trigonal Te in P3_221 | HSE06@PBE | theoretical band gap: 0.57 eV; vs experiment: band gap 0.32 eV (298 K)
Hf3Al3C5 in P6_3/mmc, +2% biaxial strain in the (0001) plane | PBEsol | volume: 12.1 Å³/atom
ScGe2SbS5, 2D sheet, +2% biaxial strain in its plane | TPSS (remark: doubtful) | electron affinity: 5.74 eV
Mo4S5Se3 in Pm | vdW-DF-cx (remark: doubtful: it includes the strain energy of another functional's geometry) | energy of formation: -0.94 eV/atom
RbMn2AsSe in I-4m2 | SCAN (remark: not the ground state) | net moment: 1.82 μB/atom
CdHgTe2 in P3m1, -2% uniaxial strain along [11-20] | PBEsol | energy relative to the unstrained cell: 1.659 meV/atom | uniaxial stress, positive in tension: -0.772 GPa
Ba2MgBr6 in P-3m1 | PBE | mean electron mass: 0.43 m_e
Gd2AlGe6 in C2/m | PBE+U | lattice constant a: 8.412 Å | lattice constant b: 8.645 Å | lattice constant c: 10.59 Å | β of the conventional cell: 102.1 °
Ca2Fe3Ge2 in Pmma | PBE | net moment: 0.74 μB/atom
Pt4GeSi3 in R3m | vdW-DF-C09 | energy of formation: -0.47 eV/atom
TaMoGeSi3 in Amm2, -0.75% biaxial strain in the (001) plane | PBEsol | lattice constant a: 4.568 Å | lattice constant b: 4.572 Å | lattice constant c: 8.080 Å | density: 8.537 g/cm³ | mean distance to the nearest neighbour: 2.641 Å | shortest distance from Mo to its first shell of neighbours: 2.641 Å
TiO2 in Pnma, +3% biaxial strain in the (001) plane | LDA | mean electron mass: 0.88 m_e; vs experiment: unstrained TiO2 (anatase, I41/amd): electron mass 1 m_e (single crystal)
Ta2VO6 in P4_2/mnm, spins ferromagnetic | PBEsol | volume: 11.3 Å³/atom; vs experiment: Ta2VO6 (P42/mnm): volume 11.05 Å³/atom (diffraction)
Cs2SBr3I3 in R3m | SevenNet-l3i5 (machine-learned potential) | energy of formation: -0.85 eV/atom
RuCuAl4 in P4/nmm, +2% biaxial strain in the (001) plane, other dimensions held | PBE | density of states within about 0.4 eV of the Fermi level: 0.440 states/eV per atom | energy relative to the unstrained cell: 9.467 meV/atom | mean in-plane stress, positive in tension: 4.431 GPa
AsSbSe2Te, 2D sheet | PBE | mean distance to the nearest neighbour: 2.794 Å | height between the outermost atoms: 6.966 Å | lattice constant a: 4.013 Å | mean distance from the As site to its 3 nearest neighbours: 2.685 Å
ScCu3Ga2O6 in C2/m, on the lattice of ScCu3In2O6 | PBE | theoretical smallest direct gap: 0.826 eV
SnSi3 in R3m | PBEsol | shear modulus (Hill average): 47.06 GPa | Young's modulus (Hill average): 116.2 GPa | elastic constant C11: 141.2 GPa | elastic constant C12: 41.56 GPa | elastic constant C13: 34.30 GPa | elastic constant C33: 154.0 GPa
B2 CdY in Pm-3m | PBEsol+SOC | density of states within about 0.2 eV of the Fermi level: 1.128 states/eV per atom | mean Fermi velocity: 3.110 10⁵ m/s
Fe8Ni4As5 in I4/m | PBE | lattice constant a: 9.009 Å | lattice constant c: 5.228 Å
Ag2ZnC4N4S4 in C2/c, +1.5% uniaxial strain along [100], other dimensions held | PET-OMat-S (machine-learned potential) | energy relative to the unstrained cell: 0.439 meV/atom | uniaxial stress, positive in tension: 0.405 GPa
Sb2S3 in R-3m, -0.75% biaxial strain in the (0001) plane | PBEsol+D3(BJ) | theoretical smallest direct gap: 0.152 eV; vs experiment: unstrained Sb2S3 (Pnma): smallest direct gap 1.72 eV (single crystal, direct, optical absorption)
In2GaAl3P6 in P3m1 | GFN1-xTB (tight binding) | lowest optical phonon at the zone centre (negative if imaginary): 34.53 cm⁻¹
CsCl-type CoAl, +1.5% uniaxial strain along [001] | PW91 | density of states within about 0.2 eV of the Fermi level: 0.421 states/eV per atom
PtSiCSn in R3m, at 16 GPa | rev-vdW-DF2 | lattice constant a: 3.012 Å | lattice constant c: 21.51 Å | density: 10.44 g/cm³ | mean distance to the nearest neighbour: 2.039 Å | shortest distance from Sn to its first shell of neighbours: 2.167 Å | longest distance from Sn to its first shell of neighbours: 2.167 Å
Co4HfZrSi4 in C2/m, -2% uniaxial strain along [100] | PBEsol | density of states within about 0.2 eV of the Fermi level: 0.554 states/eV per atom | energy relative to the unstrained cell: 5.086 meV/atom | uniaxial stress, positive in tension: -5.736 GPa
Fe7Ni in C2/m | LDA | energy of formation: 0.03 eV/atom
Y3Sc4AlN8 in Pm | PET-OMat-S (machine-learned potential) (remark: without LO-TO splitting) | top optical phonon: 651 cm-1
B2NAs in P-3m1 | rev-vdW-DF2 | volume: 9.7 Å³/atom
Ta2ZnGe in Pmmm | PBE (remark: without LO-TO splitting) | top optical phonon: 223 cm-1
Sn3GeSe4, 2D sheet | HSE06@PBE (remark: doubtful) | ionization energy: 4.88 eV
MgZn3GeO6 in R3m | rigid-ion Morse (force field) | elastic constant C11: 107.8 GPa | elastic constant C12: 291.8 GPa | elastic constant C13: 129.2 GPa | elastic constant C33: 219.3 GPa | elastic constant C44: 43.03 GPa